DFT results

Formula & Symmetry & Functional & Atomic volume [Å³/atom] & measured \\
\hline
1T-HfTe2 & P-3m1 & r2SCAN+rVV10 & 30.9 & - \\
ordered Mg0.5Cd0.5Pt & #123 & r2SCAN & 16.2 & - \\
B2 PdBe & - & r2SCAN & 11.2 & volume = 11.13 Å³/atom (diffraction) \\
Bi2Cu2HgS5 (bismuth copper mercury sulfide) & #160 & r2SCAN+rVV10 & 22.3 & - \\
Zn3Al4Zr3N10 (zinc aluminum zirconium nitride) & #160 & r2SCAN & 11.6 & - \\
TaVFe2Sb2 (tantalum vanadium iron antimonide) & #115 & r2SCAN & 16.8 & - \\
RbMg2As2H & I4mm & r2SCAN & 24.1 & - \\
Yb2Hg intermetallic & #62 & r2SCAN & 28.2 & - \\